Simulation summary

formula & space group & case & method & remark & calculated band gap [eV] & experimental value \\
\hline
WMoIrCo & Pmmm, no. 47 & - & HSE06 & - & 0.00 & - \\
Cs2NaAlF6 & Fm-3m, no. 225 & - & HSE06 & - & 9.01 & - \\
Mg2Zn3Se4Te & R3m & -1.2% uniaxial strain along [1-100] & PBEsol & - & 0.43 & - \\
Na2CdZn3AlGaSe8 & P1 & on the lattice of Na2CdZn3AlGaS8 & HSE06 & doubtful: this method may have relaxed the cell to another structure than the given one & 2.99 & - \\
Ta4V2C3 & P3m1, no. 156 & - & HSE06 & - & 0.00 & - \\
EuC2 (europium dicarbide) & I4/mmm, no. 139 & (001)-plane biaxial strain: +3% & HSE06 & doubtful & 0.42 & - \\
ilmenite LN & - & (11-20)-plane biaxial strain: -1% & PBEsol & - & 3.90 & unstrained LiNbO3 (R3c): band gap = 3.76 eV (powder, diffuse reflectance) \\
Sn2Ge7CSi2 & P1, no. 1 & - & r²SCAN & - & 0.00 & - \\
AlBP2 & R3m & at 6 GPa & mBJ & - & 1.10 & - \\
NaAlS2 & R3m, no. 160 & - & M06-SX & - & 3.64 & - \\
Sc2Pd2AgAu & Amm2, no. 38 & - & WC & - & 0.00 & - \\
CdSiN2 & I-42d, no. 122 & P = 6 GPa & HSE06 & - & 3.26 & - \\
Mn3Pt2 & P4/mmm, no. 123 & uniaxially strained by +2% along [100], zero transverse strain & r²SCAN & not the ground state & 0.00 & - \\
PdHgS2 & P3m1 & on the lattice of PtHgS2 & HSE06 & doubtful: it relaxed to a cell whose proportions differ from the given one's by over 8% & 0.42 & - \\
RuRh5 & P2/m, no. 10 & - & HSE06 & - & 0.00 & - \\
HfTiTe4 & P2/m, no. 10 & - & LDA & - & 0.00 & - \\